Computed values

AlGa3N3As (#8) was studied in DFT (PBEsol), where its density of states within about 0.2 eV of the Fermi level equals 0.083 states/eV per atom. Within MS-B86bl, TiMnSn2O8 (#71) is found to have a net moment of 0.25 μB/atom. Within MACE-MPA-0 (machine-learned potential), Cd3Zn3SeTe5 (P3m1) (at 1.5 GPa) is found to have a volume of 31.1 Å³/atom. Zr4Zn3In (#123) was studied in DFT (PBEsol), where its elastic constant C33 equals 142.7 GPa, its elastic constant C44 equals 82.29 GPa, its Poisson's ratio (Hill average) equals 0.321, its longitudinal speed of sound in a polycrystal equals 4.751 km/s, its transverse speed of sound in a polycrystal equals 2.441 km/s and its elastic Debye temperature equals 306.8 K. Within DFT (r2SCAN), In2SiGeO7 (Imma) is found to have a mean electron mass of 0.27 m_e. Si3Ge2Sn (#156) (-2.4% [0001] uniaxial strain) was studied in DFT (PBEsol), where its volume equals 22.7 Å³/atom. Within DFT (r2SCAN), Na2Mg2Si2O7 (#162) (remark: doubtful) is found to have a hole mass (harmonic mean over directions) of 1.740 m_e. Within TPSS, CsKTlTaSe4 (I222) is found to have a mean electron mass of 1.04 m_e. Within DFT (r2SCAN), TaNb2Si2 (#127) is found to have a density of 8.908 g/cm³, a mean distance to the nearest neighbour of 2.532 Å, a lattice constant a of 6.709 Å, a lattice constant c of 3.503 Å and a mean distance from Ta to its 4 nearest neighbours of 2.641 Å. In4P2AsSb (I-4) was studied in DFT (r2SCAN), where its density equals 5.215 g/cm³, its mean distance to the nearest neighbour equals 2.607 Å, its lattice constant a equals 6.123 Å, its lattice constant c equals 12.19 Å and its mean distance from the In site to its 4 nearest neighbours equals 2.651 Å. Within MACE-MPA-0 (machine-learned potential), SrLaAgAl (F-43m) is found to have an energy of formation of -0.23 eV/atom. Within MACE-MPA-0+D3(BJ) (machine-learned potential), Be2C3 (#58) (remark: doubtful: it relaxed to a cell whose proportions differ from the given one's by over 8%; without LO-TO splitting) is found to have a top optical phonon of 1520 cm-1. Within DFT (PBEsol), Ga4NP2As (Cm) (+2.4% biaxial strain in the (001) plane, other dimensions held) is found to have a calculated band gap of 0.00 eV. Within r2SCAN+D4, ordered CaS0.25Se0.75 (#65) (-2.4% biaxial strain parallel to (001)) is found to have a mean electronic relative permittivity of 5.045 and a long-wavelength refractive index (mean over directions) of 2.246. SrZn2InSi (#107) was studied in DFT-LDA, where its calculated band gap equals 0.00 eV. NaHgSb (P4/nmm) was studied in DFT (r2SCAN), where its density equals 6.889 g/cm³, its mean distance to the nearest neighbour equals 3.055 Å, its lattice constant a equals 4.741 Å, its lattice constant c equals 7.406 Å and its mean distance from the Hg site to its 4 nearest neighbours equals 2.984 Å. Sc2GeTe (#166) was studied in SCAN, where its volume equals 23.3 Å³/atom. Within DFT (PBEsol), Mn2Ge (#194) (under +4.5% shear between [0001] and [11-20]) (remark: without LO-TO splitting) is found to have a top optical phonon of 307 cm-1. Within r2SCAN+SOC, In4Al2PSb5 (#156) (+1.5% biaxial strain parallel to (0001)) is found to have an energy relative to the unstrained cell of 4.546 meV/atom and a mean in-plane stress, positive in tension of 1.503 GPa. Within DFT (PBEsol), RbIO3 (#160) (at the lattice parameters of CsIO3) (remark: without LO-TO splitting) is found to have a top optical phonon of 723 cm-1. rammelsbergite (NiAs2) (Pnnm) was studied in DFT (r2SCAN), where its elastic Debye temperature equals 397.7 K. Within DFT-LDA, BaCa2Al (#123) is found to have a density of states within about 0.2 eV of the Fermi level of 1.175 states/eV per atom and a mean Fermi velocity of 2.944 10⁵ m/s. Ge2AsPSe2 (#2) was studied in rVV10, where its energy of formation equals -0.08 eV/atom. Within DFT (r2SCAN), Mg2Cd2Zn2SO5 (C2) is found to have a mean distance from the O site to its 4 nearest neighbours of 2.085 Å. CaIn2Bi (#12) was studied in hybrid DFT (HSE06), where its density of states within about 0.4 eV of the Fermi level equals 0.376 states/eV per atom. Within DFT (r2SCAN), CdSb2PbO6 (#146) is found to have an energy of formation of -1.19 eV/atom. SbAsSSe2 (#12) was studied in rVV10, where its bulk modulus equals 40 GPa. Within DFT (r2SCAN), Ca2Br3F (#224) is found to have a hole mass (harmonic mean over directions) of 0.724 m_e and a highest zone-centre vibration of the computed cell of 243.2 cm⁻¹. MgZn2O3 (#139) (-1.6% biaxial strain parallel to (001)) was studied in DFT (PBEsol), where its calculated smallest direct gap equals 2.738 eV. Measurements on MgZn2O3 (alloy, P63mc) find a band gap of 3.99 eV (film, optical transmission). MoW2 (#67) (at the lattice parameters of TaW2) was studied in HSE03+SOC, where its density of states within about 0.2 eV of the Fermi level equals 0.362 states/eV per atom. AuZn2AlTe4 (I-42m) (on the lattice of AgZn2AlTe4) was studied in hybrid DFT (HSE06), where its calculated band gap equals 1.55 eV. Na3ZnF6 (#12) was studied in hybrid DFT (HSE06) (remark: doubtful: this method may have relaxed the cell to another structure than the given one; without LO-TO splitting), where its top optical phonon equals 531 cm-1.